Calculated properties

SevenNet-0 (machine-learned potential) run on tetragonal MgScGaC2 (space group P-4m2) finished: E_f = 0.37 eV/atom
LAK run on tetragonal LuSi2TaO8 (space group I-4m2) (remark: doubtful: it includes the strain energy of another functional's geometry) finished: E_f = -3.27 eV/atom
DFT (LDA) run on rhombohedral ScAlGa2O6 (space group R3) finished: E_f = -2.86 eV/atom
PBE+U run on cubic Mg16GdGa12 (space group I-43m) finished: E_f = -0.17 eV/atom
MACE-MPA-0 (machine-learned potential) run on hexagonal CuMnP (space group P-62m) (remark: doubtful: it relaxed to a cell whose proportions differ from the given one's by over 8%) finished: E_f = -0.18 eV/atom
MACE-MPA-0 (machine-learned potential) run on CuSe (space group P63mc) (remark: doubtful: it includes the strain energy of another functional's geometry) finished: E_f = -0.11 eV/atom; vs experiment: CuSe (P63/mmc): formation enthalpy = -39.6 kJ/mol (at 298 K, by calorimetry)
DFT (LDA) run on Hg3S2Se (space group P3m1) finished: E_f = -0.26 eV/atom
MACE-MPA-0 (machine-learned potential) run on tetragonal Co2Cu (space group P4/mmm) finished: E_f = 0.76 eV/atom